Simulation summary

rhombohedral TiVMo<sub>2</sub>O<sub>6</sub> (No. 146), uniaxial strain ∥ [0001]: -2% / hybrid DFT (HSE06) (remark: doubtful) / largest atomic spin magnetic moment 2.033 Bohr magnetons
Li2MnTeO6 (R3), spins parallel / DFT (PBEsol) / largest atomic spin magnetic moment 2.650 Bohr magnetons
monoclinic Cu<sub>2</sub>MnSiSSe<sub>3</sub> (No. 8) / DFT (PBEsol) / largest atomic spin magnetic moment 4.031 Bohr magnetons / median photon energy of the optical transitions 3.937 eV
rhombohedral SrB<sub>2</sub>MnO<sub>6</sub> (No. 148), parallel spin alignment / DFT (PBEsol) / largest atomic spin magnetic moment 2.738 Bohr magnetons
Rh2O3(II)-type Fe<sub>2</sub>O<sub>3</sub>, (100) in-plane biaxial strain of -0.75% / hybrid DFT (HSE06) / largest atomic spin magnetic moment 4.258 Bohr magnetons [observed: unstrained Fe2O3 (α, corundum, R-3c): ordered moment = 5 μB (for Fe)]
triclinic CuV<sub>2</sub>O<sub>6</sub> (No. 2), -2.4% (001) biaxial strain, out-of-plane dimension fixed / hybrid DFT (HSE06) / largest atomic spin magnetic moment 0.764 Bohr magnetons / strain energy 6.754 meV atom⁻¹ / mean biaxial stress (tension positive) -3.500 GPa [observed: unstrained CuV2O6 (triclinic, P-1): ordered moment = 0.7 μB (for Cu, 0 K, powder neutron diffraction with NMR extrapolation)]
hexagonal VS<sub>2</sub> (No. 187) / HSE06+D3(BJ) / largest atomic spin magnetic moment 1.139 Bohr magnetons
hexagonal Mo<sub>3</sub>VS<sub>8</sub> (No. 187), (0001) in-plane biaxial strain of -1.5% / HSE06+D3(BJ) / largest atomic spin magnetic moment 1.113 Bohr magnetons
tetragonal LaCrCl<sub>2</sub>F<sub>4</sub> (No. 139), ferromagnetically ordered / BLYP / largest atomic spin magnetic moment 2.787 Bohr magnetons
rhombohedral GdCuO<sub>2</sub> (No. 166) / DD-r2SCANH / largest atomic spin magnetic moment 6.792 Bohr magnetons
triclinic NaFeClBr<sub>3</sub> (No. 1) / DFT (PBEsol) / largest atomic spin magnetic moment 3.655 Bohr magnetons
tetragonal UIrGa<sub>5</sub> (No. 123) / hybrid DFT (HSE06) / largest atomic spin magnetic moment 2.357 Bohr magnetons